{"compound": "LiScHfZrO₆", "space_group": "#82", "method": "SevenNet-l3i5 (machine-learned potential)", "volume [Å3/atom]": 12.7}
{"compound": "Sn₄C₃Ge", "space_group": "#156", "method": "rev-vdW-DF2", "volume [Å3/atom]": 19.0}
{"compound": "WNbO₄", "space_group": "#113", "method": "r2SCAN", "volume [Å3/atom]": 11.5}
{"compound": "CuSn₄AuBi₄", "space_group": "#5", "method": "SevenNet-0 (machine-learned potential)", "volume [Å3/atom]": 28.0}
{"compound": "NaCl-type LaTe", "experiment": "volume 33.22 Å³/atom (diffraction)", "method": "MACE-MPA-0 (machine-learned potential)", "volume [Å3/atom]": 34.1}
{"compound": "Mg₂ZnCl₆", "space_group": "#12", "system": "(001) plane strained biaxially by -2%", "method": "PBE+D3(BJ)", "volume [Å3/atom]": 21.2}
{"compound": "ordered Mg₀.₅Zn₀.₅O", "space_group": "#156", "method": "BLYP", "volume [Å3/atom]": 12.5}
{"compound": "Al3AsSb2", "space_group": "Imm2", "system": "-1% biaxial strain in the (001) plane", "method": "PET-MAD-S 1.6 (machine-learned potential)", "volume [Å3/atom]": 26.9}
{"compound": "AlGaB₄N₆", "space_group": "#6", "system": "(001) plane strained biaxially by -3%", "method": "PBEsol", "volume [Å3/atom]": 7.1}
{"compound": "MnSe", "space_group": "#166", "experiment": "MnSe (P63mc): volume 24.70 Å³/atom (diffraction)", "method": "PBE", "volume [Å3/atom]": 19.7}
{"compound": "CoPt₂Si₆", "space_group": "#164", "method": "SevenNet-l3i5 (machine-learned potential)", "volume [Å3/atom]": 14.8}
{"compound": "Co₃Ni₂Si₁₀", "space_group": "#12", "method": "LDA", "volume [Å3/atom]": 12.3}
{"compound": "Li₂CuS₂", "space_group": "#82", "method": "vdW-DF2", "volume [Å3/atom]": 18.4}
{"compound": "W₃Al", "space_group": "#223", "method": "PBEsol", "volume [Å3/atom]": 15.2}
{"compound": "CaLaSn₆", "space_group": "#123", "system": "(110) plane strained biaxially by +1%", "method": "PET-OMAD-S (machine-learned potential)", "volume [Å3/atom]": 26.5}
{"compound": "ordered Si₀.₅Sn₀.₅O₂", "space_group": "#65", "method": "rigid-ion Morse (force field)", "volume [Å3/atom]": 10.1}
{"compound": "PdNiSi4", "space_group": "R-3m", "system": "at 2.5 GPa", "method": "PBE", "volume [Å3/atom]": 14.8}
{"compound": "ordered HgS₀.₅Se₀.₅", "space_group": "#156", "system": "(0001) plane strained biaxially by +1.2%", "method": "MACE-MPA-0 (machine-learned potential)", "volume [Å3/atom]": 29.5}
{"compound": "Zr5Al2C3", "space_group": "R-3m", "system": "-0.5% biaxial strain in the (0001) plane", "method": "PET-MAD-S 1.6 (machine-learned potential)", "volume [Å3/atom]": 16.4}
{"compound": "Li₂InAlSe₄", "space_group": "#82", "method": "PBE", "volume [Å3/atom]": 25.5}
{"compound": "Ga₃AlSbAs₃", "space_group": "#8", "method": "PBE", "volume [Å3/atom]": 25.2}
{"compound": "SrNiF₄", "space_group": "#36", "method": "PBE+U", "volume [Å3/atom]": 14.0}
{"compound": "ordered ZnS₀.₅Se₀.₅", "space_group": "#216", "method": "Stillinger-Weber (force field)", "volume [Å3/atom]": 21.4}
{"compound": "calcite-type GaBO3", "space_group": "R-3c", "experiment": "volume 8.53 Å³/atom (100 K, diffraction)", "method": "LDA", "volume [Å3/atom]": 8.4}